DFT results

When Ag$_3$FrS$_2$ in P$\bar{3}$m1 is calculated with TM (remark: doubtful: it relaxed to a cell whose proportions differ from the given one's by over 8%), the volume per atom is 28.6 Å³ per atom. When V2Pt3Zn in P4/mmm is calculated with LDA, the volume per atom is 13.5 Å³ per atom. We ran MACE-MPA-0 (machine-learned potential) on ordered In$_{0.375}$Ga$_{0.625}$P$_{0.25}$As$_{0.75}$ in R3m and found that its volume per atom is 25.2 Å³ per atom. When AlSn$_2$Mn$_3$ in Cmmm is calculated with PBEsol (remark: not the ground state), the volume per atom is 15.0 Å³ per atom. When PbZn4S3Se2 in C2/m is calculated with r2SCAN, the volume per atom is 19.9 Å³ per atom. We ran r2SCAN+D3(BJ)-ATM on LiPd$_2$Ca$_2$ in Immm and found that its volume per atom is 21.1 Å³ per atom. We ran AM05 on ordered Zn$_{0.5}$Hg$_{0.5}$BiAs in Pm and found that its volume per atom is 23.9 Å³ per atom. We ran PBEsol on ZnTa2O6 in P42/mnm and found that its volume per atom is 11.4 Å³ per atom. Experiment gives ZnTa2O6 (Pbcn) a volume of 11.32 Å³/atom (diffraction). We ran PBEsol on Ga2SSe2 in I41md and found that its volume per atom is 27.2 Å³ per atom. When Ni$_2$MnCa$_2$ in C2/m is calculated with r2SCAN, the volume per atom is 19.5 Å³ per atom. When Al$_3$V$_2$Nb in C2/m is calculated with SCAN+rVV10, the volume per atom is 14.8 Å³ per atom. When Pd$_2$LaSi in R$\bar{3}$m is calculated with MS2, the volume per atom is 19.8 Å³ per atom. When MnP-type platinum monosilicide is calculated with MACE-MPA-0 (machine-learned potential), the volume per atom is 15.2 Å³ per atom. When PtSi (Pnma) is measured, the volume is 14.95 Å³/atom (diffraction). We ran PET-OMat-S (machine-learned potential) on CoPt2NiAl4 in Cmmm and found that its volume per atom is 13.3 Å³ per atom. We ran mBEEF on GaRh$_7$ in Fm$\bar{3}$m (uniaxially strained by +2.4% along [001]) and found that its volume per atom is 13.6 Å³ per atom. When CuInTe$_2$ (copper indium ditelluride) in I$\bar{4}$2d (uniaxially strained by -3% along [100]) is calculated with HSE06, the volume per atom is 30.4 Å³ per atom. As measured, unstrained CuInTe2 (I-42d) has a volume of 29.33 Å³/atom (diffraction).